AlSbSiSe (space group P3m1)
functional: r²SCAN+D3(BJ)
remark: doubtful: two programs disagree under rev-vdW-DF2
lattice constant c: 8.217 Å

WC-type NbN (space group P-6m2), -1% biaxial strain in the (10-10) plane
functional: DFT-PBEsol
lattice constant c: 2.828 Å
density: 8.447 g/cm³
mean distance to the nearest neighbour: 2.201 Å
shortest distance from Nb to its first shell of neighbours: 2.201 Å
longest distance from Nb to its first shell of neighbours: 2.211 Å
strain normal to the (10-10) plane: 0.630 %
measured: unstrained NbN (P-6m2): a = 2.94, c = 2.79 Å (diffraction); unstrained NbN (fcc, Fm-3m): density 8.4 g/cm³ (298 K)

AlCuTe2 (space group I-42d), -3% biaxial strain parallel to (100)
functional: DFT-HSE06
lattice constant c: 11.65 Å
density: 5.340 g/cm³
mean distance to the nearest neighbour: 2.589 Å
shortest distance from Te to its first shell of neighbours: 2.581 Å
longest distance from Te to its first shell of neighbours: 2.613 Å
strain normal to the (100) plane: 3.271 %
measured: unstrained AlCuTe2 (chalcopyrite, I-42d): a = 5.976, c = 11.8 Å (298 K), density 5.5 g/cm³

CrCdGaF6 (space group P312)
functional: DFT-HSE06
remark: doubtful: two programs disagree under PBEsol
lattice constant c: 5.444 Å
mean distance from the Ga site to its 6 nearest neighbours: 2.670 Å

4H-SiC, +1.5% biaxial strain parallel to (10-10)
functional: DFT-r2SCAN
lattice constant c: 10.22 Å
density: 3.143 g/cm³
mean distance to the nearest neighbour: 1.889 Å
shortest distance from Si to its first shell of neighbours: 1.888 Å
longest distance from Si to its first shell of neighbours: 1.919 Å
strain normal to the (10-10) plane: -0.427 %
measured: unstrained SiC (4H, P63mc): a = 3.073, c = 10.115 Å, density 3.16 g/cm³

Al2FeMn (space group P4/mmm), +1% biaxial strain parallel to (100)
functional: DFT-PBEsol
lattice constant c: 5.968 Å
density: 5.624 g/cm³
mean distance to the nearest neighbour: 2.478 Å
shortest distance from Al to its first shell of neighbours: 2.444 Å
longest distance from Al to its first shell of neighbours: 2.881 Å
strain normal to the (100) plane: -0.807 %

B8 MgTe, -3% biaxial strain parallel to (11-20)
functional: DFT-r2SCAN
lattice constant c: 6.659 Å
density: 4.966 g/cm³
mean distance to the nearest neighbour: 2.896 Å
shortest distance from Te to its first shell of neighbours: 2.896 Å
longest distance from Te to its first shell of neighbours: 2.964 Å
strain normal to the (11-20) plane: 2.557 %
measured: unstrained MgTe (phase not stated): density 3.86 g/cm³ (hexagonal)

GaAlBaB2O7 (space group R3), +2.4% [11-20] uniaxial strain
functional: DFT-r2SCAN
lattice constant c: 24.62 Å
density: 3.339 g/cm³
mean distance to the nearest neighbour: 1.566 Å
shortest distance from Ga to its first shell of neighbours: 1.749 Å
longest distance from Ga to its first shell of neighbours: 1.875 Å
mean transverse strain: -1.181 %

Ga2NiFe5 (space group I4/mmm), -2% biaxial strain parallel to (100)
functional: DFT-r2SCAN
lattice constant c: 7.390 Å
density: 8.517 g/cm³
mean distance to the nearest neighbour: 2.470 Å
shortest distance from Ni to its first shell of neighbours: 2.470 Å
longest distance from Ni to its first shell of neighbours: 2.562 Å
strain normal to the (100) plane: 1.173 %

ZnAg2CdBa (space group F222)
functional: DFT-r2SCAN
remark: doubtful: two programs disagree under PBEsol
lattice constant c: 11.62 Å

InPbCsCl6 (space group P312), -2.4% [11-20] uniaxial strain
functional: DFT-HSE06
remark: doubtful: two programs disagree under PBEsol
lattice constant c: 7.589 Å

Sn2Ag2Ba (space group I4/mmm), -0.75% biaxial strain parallel to (100)
functional: DFT-PBEsol
lattice constant c: 11.28 Å
density: 7.616 g/cm³
mean distance to the nearest neighbour: 2.941 Å
shortest distance from Sn to its first shell of neighbours: 2.760 Å
longest distance from Sn to its first shell of neighbours: 2.847 Å
strain normal to the (100) plane: 0.513 %
measured: unstrained Sn2Ag2Ba (I4/mmm): a = 4.81, c = 11.35 Å (diffraction); unstrained Sn2Ag2Ba (ThCr2Si2 type, I4/mmm): density 7.47 g/cm³ (X-ray density, X-ray diffraction)

MgSnF6 (space group R-3)
functional: DFT-r2SCAN
lattice constant c: 13.75 Å
density: 3.981 g/cm³
mean distance to the nearest neighbour: 1.971 Å
measured: a = 5.31, c = 13.58 Å (LiSbF6 type)

MnNaSb (space group P4/nmm), -1.5% [100] uniaxial strain
functional: DFT-HSE06
lattice constant c: 7.239 Å
density: 4.100 g/cm³
mean distance to the nearest neighbour: 2.924 Å
shortest distance from Mn to its first shell of neighbours: 2.818 Å
longest distance from Mn to its first shell of neighbours: 2.835 Å
mean transverse strain: 0.309 %
measured: unstrained MnNaSb (Cu2Sb type, P4/nmm): a = 4.478, c = 7.557 Å, density 4.39 g/cm³ (measured density)

Sr4SbTe2Cl (space group I4/mmm), +1.2% biaxial strain parallel to (100)
functional: DFT-r2SCAN
lattice constant c: 13.53 Å
density: 4.260 g/cm³
mean distance to the nearest neighbour: 3.274 Å
shortest distance from Sr to its first shell of neighbours: 3.245 Å
longest distance from Sr to its first shell of neighbours: 3.521 Å
strain normal to the (100) plane: -0.336 %

Ni2LaSi2 (space group I4/mmm)
functional: DFT-r2SCAN
lattice constant c: 9.677 Å
measured: a = 4.112, c = 9.712 Å (polycrystal, Guinier powder X-ray diffraction)

β-InSe (space group P63/mmc), -0.5% uniaxial strain along [11-20]
functional: r²SCAN+D3(BJ)
lattice constant c: 16.98 Å
density: 5.434 g/cm³
mean distance to the nearest neighbour: 2.641 Å
shortest distance from Se to its first shell of neighbours: 2.641 Å
longest distance from Se to its first shell of neighbours: 2.643 Å
mean transverse strain: 0.130 %
measured: unstrained InSe (P63/mmc): a = 4, c = 16.62 Å (powder, X-ray diffraction); unstrained InSe (hexagonal, P63/mmc): density 5.55 g/cm³

Ga2NP (space group R3m), +1% [1-100] uniaxial strain
functional: DFT-PBEsol
lattice constant c: 17.46 Å
density: 4.902 g/cm³
mean distance to the nearest neighbour: 2.064 Å
shortest distance from P to its first shell of neighbours: 2.254 Å
longest distance from P to its first shell of neighbours: 2.345 Å
mean transverse strain: -0.274 %

Al4AsSb3 (space group P-4m2), -1% uniaxial strain along [100]
functional: DFT-r2SCAN
lattice constant c: 12.15 Å
density: 4.117 g/cm³
mean distance to the nearest neighbour: 2.601 Å
shortest distance from Sb to its first shell of neighbours: 2.648 Å
longest distance from Sb to its first shell of neighbours: 2.657 Å
mean transverse strain: 0.244 %

Al2CuAgTe4 (space group I-4), +1% biaxial strain parallel to (100)
functional: DFT-r2SCAN
lattice constant c: 12.24 Å
density: 5.223 g/cm³
mean distance to the nearest neighbour: 2.638 Å
shortest distance from Te to its first shell of neighbours: 2.607 Å
longest distance from Te to its first shell of neighbours: 2.778 Å
strain normal to the (100) plane: -1.192 %

hexagonal delafossite CuYO2, +0.8% biaxial strain parallel to (10-10)
functional: DFT-r2SCAN
lattice constant c: 11.46 Å
density: 4.945 g/cm³
mean distance to the nearest neighbour: 1.940 Å
shortest distance from Y to its first shell of neighbours: 2.282 Å
longest distance from Y to its first shell of neighbours: 2.293 Å
strain normal to the (10-10) plane: -0.669 %
measured: unstrained CuYO2 (P63/mmc): a = 3.522, c = 11.42 Å (powder)

Sc5Co4Ni (space group P4/mmm), +0.8% uniaxial strain along [100]
functional: DFT-r2SCAN
lattice constant c: 15.60 Å
density: 5.533 g/cm³
mean distance to the nearest neighbour: 2.710 Å
shortest distance from Co to its first shell of neighbours: 2.691 Å
longest distance from Co to its first shell of neighbours: 2.752 Å
mean transverse strain: -0.174 %

Ni2SrAs2 (space group I4/mmm), -1.5% biaxial strain parallel to (100)
functional: DFT-PBEsol
lattice constant c: 9.987 Å
density: 7.040 g/cm³
mean distance to the nearest neighbour: 2.503 Å
shortest distance from Sr to its first shell of neighbours: 3.200 Å
longest distance from Sr to its first shell of neighbours: 4.140 Å
strain normal to the (100) plane: 0.719 %
measured: unstrained Ni2SrAs2 (ThCr2Si2-type collapsed tetragonal, I4/mmm): a = 4.148, c = 10.231 Å (single crystal, 300 K, single-crystal XRD)

Zn5SSe4 (space group R3m), -2.4% biaxial strain parallel to (11-20)
functional: DFT-PBEsol
lattice constant c: 47.16 Å
density: 5.315 g/cm³
mean distance to the nearest neighbour: 2.371 Å
shortest distance from S to its first shell of neighbours: 2.294 Å
longest distance from S to its first shell of neighbours: 2.369 Å
strain normal to the (11-20) plane: 1.982 %